When Ag2S4SiZn (Pc) is measured, the optical gap is 3.28 eV (at an unstated temperature, by diffuse reflectance spectroscopy). When kesterite Ag₂S₄SiZn is calculated with AM05, the calculated smallest direct gap is 1.971 eV.
When Se₂Si [P3̄m1, no. 164] is calculated with BEEF-vdW (remark: doubtful: it relaxed to a cell whose proportions differ from the given one's by over 8%), the calculated smallest direct gap is 1.173 eV.